Simulation summary

SevenNet-l3i5 (machine-learned potential) predicts that Bi₂La (Pnma) has a lowest optical phonon frequency at Γ (imaginary shown as negative) of 32.62 cm⁻¹. PBEsol+DMFT predicts that Ni₃CoFe₂Re₄ (P4mm) has a largest persistent d-electron local moment in the paramagnet of 1.738 Bohr magnetons and a maximum equal-time d-shell moment of 2.236 Bohr magnetons. PBEsol predicts that CoCaSr₂S₆ (P2₁/c) (spins ferromagnetic) has a total magnetic moment per atom of 0.09 μB per atom. PBEsol predicts that Pd (palladium) (-1.5% biaxial strain in the (111) plane) has a cell volume per atom of 14.3 Å³/atom. Measurements on unstrained Pd (Fm-3m) find a volume of 14.71 Å³/atom (diffraction). r²SCAN gives ScBi2S4 (R-3m) a density of states N(E) averaged over approximately E_F ± 0.2 eV of 0.395 states/eV per atom. r²SCAN gives Ga₂In (I4/mmm) (+3% biaxial strain in the (001) plane) (remark: doubtful: the k-mesh, or the interpolation on it, may be too coarse) a cell volume per atom of 21.6 Å³/atom. r²SCAN predicts that Mn₂HfP₂ (I4/mmm) has a theoretical bandgap energy of 0.00 eV. r²SCAN gives rock salt cadmium monoxide a compression modulus of 150 GPa. When it is measured, the bulk modulus is 148 GPa (halite, static compression). HSE06 gives AlHfZr₄N₆ (C2/m) (+1% biaxial strain in the (001) plane) a density of states N(E) averaged over approximately E_F ± 0.4 eV of 0.206 states/eV per atom, a strain energy E_s of 3.129 meV per atom and an average of the two in-plane principal stresses (tension taken as positive) of 3.831 GPa. r²SCAN gives CuAgRh₆ (C2/m) a theoretical bandgap energy of 0.00 eV. vdW-DF3-opt1 gives CuRhSc₂ (Fm3̄m) a compression modulus of 125 GPa. r²SCAN predicts that NiZr₃O (Cmcm) (+0.5% uniaxial strain along [100]) has a cell volume per atom of 16.1 Å³/atom. r²SCAN predicts that CuKCs₄O₂Te (P4/mmm) has an E_f of -1.19 eV atom⁻¹. HSE12s gives WMn2AlB4 (Pmmm) a density of states N(E) averaged over approximately E_F ± 0.2 eV of 0.248 states/eV per atom, a spin polarisation near the Fermi level of 7.44 % and a maximum local spin moment of 4.080 Bohr magnetons. r²SCAN predicts that HgBe₃S₄ (P4̄3m) (on the lattice of Be3HgSe4) has a compression modulus of 42 GPa. GW (G0W0 from PBEsol) gives okayamalite (Ca₂B₂SiO₇) (-1% uniaxial strain along [100]) a theoretical E_g^dir of 8.486 eV.